Computed values

Crystal; Space group; Case; Method; Remark; Result; observed
Sb4AsPS4; Cm; Se substituting for S (site 4 of 4), 1 in 12; PBEsol; -; "lattice constant a 10.53 Å; lattice constant b 3.934 Å; lattice constant c 12.15 Å; mean distance from the doped site to its 3 nearest neighbours 2.753 Å; change in volume per atom 0.764 %"; -
cubic europium hexaboride (EuB6); Pm-3m; (110) facet, 8.8 Å film; r²SCAN+rVV10; doubtful; "density of states within about 0.2 eV of the Fermi level 0.394 states/eV per atom; spin polarisation near the Fermi level 55.24 %"; -
orthorhombic Ta6CN5 (010) surface; Amm2; 9.1 Å film; PBE; -; "mean distance to the nearest neighbour 2.038 Å; distance between the film's outermost nuclei 8.421 Å; shortest distance between two atoms 1.949 Å"; -
SnO; Pmn21; sheet, 1 layer; HSE06@PBE; -; calculated band gap 3.41 eV; SnO (P4/nmm): optical gap = 4.2 eV (nanostructure, 1 layer, electron energy-loss onset)
trigonal GaIn3Te2Se2; P3m1; Si replacing In (SiIn) (next to 1 Ga and 3 Te), 8.33% Si; PBE+D3(BJ); -; calculated gap between filled and empty levels 0.000 eV; -
niobium(III) nitride (NbN); -; (11-20) thin film, about 8 Å thick; PBEsol; -; density of states within about 0.2 eV of the Fermi level 0.534 states/eV per atom; -
orthorhombic AlPt2Ti2As (100) surface; Pmn21; 3.9 Å film; PBEsol; -; work function 4.29 eV; -
monoclinic BiSbTe3; Cm; free-standing 2D crystal, 2 layers; PBE+D3; -; calculated smallest direct gap 0.490 eV; -